DFT results

## Ca2CrO4 (I4/mmm)
MACE-MPA-0 (machine-learned potential) results
volume: 12 Å³ per atom

## zinc metagermanate ilmenite
rigid-ion Morse (force field) results
volume: 10 Å³ per atom

## cadmium thioindate (CdIn2S4) (Fmm2)
PET-OMat-S (machine-learned potential) results
volume: 27 Å³ per atom
measured: CdIn2S4 (Fd-3m): volume 22.48 Å³/atom (diffraction)

## PtCoNiAl (P4mm)
PBEsol results
volume: 12 Å³ per atom

## LuScZr2O7 (Imma)
MACE-MPA-0 (machine-learned potential) results
volume: 13 Å³ per atom

## TiNbAl2 (P3m1)
PBE results
volume: 17 Å³ per atom

## Al4PN3 (P-43m)
r2SCAN results
volume: 13 Å³ per atom

## NiFe (Pm-3m)
EAM (force field) results
volume: 12 Å³ per atom
measured: NiFe (P4/mmm): volume 11.49 Å³/atom (diffraction)

## W2MoReTe8 (Pm), pressurized to 6 GPa
PBE+D3(BJ) results
volume: 22 Å³ per atom

## ZnSc2PbO6 (P-6m2)
PBE results
volume: 13 Å³ per atom

## ordered CdS0.5Se0.5 (P3m1)
MACE-MPA-0 (machine-learned potential) results
volume: 28 Å³ per atom

## ordered GaAs0.6Sb0.4 (R3m), biaxially strained by -1% in the (0001) plane
SevenNet-0 (machine-learned potential) results
volume: 26 Å³ per atom

## CsCl-type YZn
PBEsol results
volume: 22 Å³ per atom
measured: volume 22.90 Å³/atom (diffraction)

## HfPtSi2 (Pmn21)
rVV10 results
volume: 16 Å³ per atom

## strontium tin oxide (SrSnO3) (Imma)
rev-vdW-DF2 results
volume: 14 Å³ per atom
measured: SrSnO3 (Pnma): volume 13.13 Å³/atom (diffraction)

## Co2AuCu3Sn6 (P312), +2.4% [11-20] uniaxial strain
MACE-MPA-0 (machine-learned potential) results
volume: 19 Å³ per atom

## RuNi (P4/mmm)
revPBE results
volume: 13 Å³ per atom

## In4BAsSb4 (R-3m)
PBEsol results
volume: 24 Å³ per atom

## Hf2ZrC3 (C2/m)
r2SCAN results
volume: 13 Å³ per atom

## ordered Zr0.5Ti4.5Ge3 (Amm2)
MACE-MPA-0 (machine-learned potential) results
volume: 17 Å³ per atom

## Zr2CN (P4/mmm)
LDA results
volume: 12 Å³ per atom

## TiMo (Cmmm), +0.5% [010] uniaxial strain
LDA results
volume: 15 Å³ per atom

## RbZn4As3 (P4/mmm)
CHGNet 0.3.0+D3(BJ) (machine-learned potential) results
volume: 22 Å³ per atom
measured: volume 22.52 Å³/atom (200 K, diffraction)

## ordered Sn0.5Si0.5O2 (Cmmm), biaxially strained by -1% in the (001) plane
PBEsol results
volume: 10 Å³ per atom